Simulation summary

Measurements on Mn2O7V2 (C2/m) find a band gap of 1.75 eV (beta, monoclinic thortveitite-like, powder, UV-vis diffuse reflectance). At the PBEsol0 level, β-Mn₂O₇V₂ [C2/m, monoclinic] (remark: not the ground state) shows a theoretical E_gap of 2.07 eV. At the HSEsol level, tetragonal O₃PbTi [P4mm, tetragonal] shows a theoretical widest band gap in the vicinity of the Fermi level of 2.844 eV and a theoretical electronic gap between occupied and empty levels of 2.844 eV. At the DFT (PBE) level, the (0001) surface of Mn3Sn [P63/mmc] (4.3 Å film) shows an electronic density of states near the Fermi level (within about 0.2 eV) of 1.098 states/eV per atom, a degree of spin polarisation around E_F of -55.61 % and a maximum atom-resolved spin moment of 3.246 μ_B. At the DFT (PBEsol) level, a B2 MgSc(110) slab [Pm3̄m, cubic] (12.6 Å slab) shows a D(E_F) of 1.326 states/eV per atom. In experiments on HgTe (F-43m), the volume is 33.50 Å³/atom (diffraction). According to r2SCAN meta-GGA, HgTe [F4̄3m, cubic] has a V/N of 35.6 Å³ per atom. At the rVV10 level, Sb substituting for W (next to 4 Se, 2 Te and 2 W) in W3MoSe4Te4 [Pm] (1 in 6) shows a substitution energy of 2.05 eV. Experimentally, Si2Ti (Fddd) has a work function of 4 eV. At the vdW-DF-C09 level, a C54-Si₂Ti(100) slab (9.5 Å slab) shows an E_vac − E_F of 3.80 eV. At the DFT-LDA level, the neutral chromium vacancy in CrN [I4/mmm, tetragonal] (supercell size: 32 atoms, chemical potential limit: Cr-rich) shows an E_f of 0.90 eV.